DFT results

## cubic SrF2
GW (G0W0 from PBE) results
calculated E_g (direct): 10.33 eV

## LiC in Immm, at 2 GPa
TASK results
calculated E_g (direct): 4.350 eV

## zincblende CdSe, -2.4% uniaxial strain along [001]
PW91 results
calculated E_g (direct): 0.419 eV
measured: unstrained CdSe (zincblende, F-43m): band gap = 1.7 eV (300 K)

## HgZn2SeTe2 in I-4m2
DFT (PBEsol) results
calculated E_g (direct): 0.162 eV

## ε-FeSi in P213, at 16 GPa
GW (G0W0 from PBE) results
remark: doubtful
calculated E_g (direct): 0.175 eV
measured: FeSi (cubic FeSi (B20), P213) at ambient pressure: smallest direct gap = 0.07 eV (single crystal, 7 K, spectroscopic ellipsometry)

## GaBP2 in P-4m2, +1% biaxial strain in the (001) plane
DFT (PBEsol) results
calculated E_g (direct): 0.634 eV

## Ruddlesden-Popper Ba2SnO4 in I4/mmm
HSE06@PBE results
calculated E_g (direct): 4.769 eV

## fluorite-type SiO2 in Fm-3m
HSE06@PBE results
calculated E_g (direct): 3.654 eV
measured: SiO2 (P42/mnm): optical gap = 8.75 eV (single crystal, 290 K, optical absorption threshold)

## zincblende AlP in F-43m, +1% biaxial strain in the (001) plane
GW (G0W0 from PBE) results
calculated E_g (direct): 4.037 eV
measured: unstrained AlP (F-43m): smallest direct gap = 3.62 eV

## AlBNP in P3m1, +2.4% biaxial strain in the (0001) plane, other dimensions held
DFT (PBE) results
calculated E_g (direct): 1.151 eV

## 2H-SnS2 in P-3m1
GW (G0W0 from PBE) results
calculated E_g (direct): 2.601 eV
measured: smallest direct gap = 2.88 eV (CdI2 type, single crystal, forbidden direct transitions, optical absorption)

## B1 SrSe, +2.25% shear strain between [001] and [110]
GW (G0W0 from PBEsol) results
calculated E_g (direct): 4.008 eV
measured: unstrained SrSe (NaCl structure, Fm-3m): smallest direct gap = 4.47 eV (2 K, at X)

## B1 CaO, +1.6% uniaxial strain along [111]
PBE0@PBE results
calculated E_g (direct): 6.746 eV
measured: unstrained CaO (NaCl type, Fm-3m): smallest direct gap = 6.88 eV (single crystal, 2 K, direct gap at X point)

## ScInN2 in P3m1
hybrid DFT (HSE06) results
calculated E_g (direct): 2.211 eV

## MgZnSSe in Pmm2, +2.4% biaxial strain in the (010) plane, other dimensions held
HSE06@PBE results
calculated E_g (direct): 2.892 eV

## wurtzite AlN in P63mc, at 5 GPa
GW (G0W0 from PBE) results
calculated E_g (direct): 5.878 eV
measured: AlN (P63mc) at ambient pressure: band gap = 6.1 eV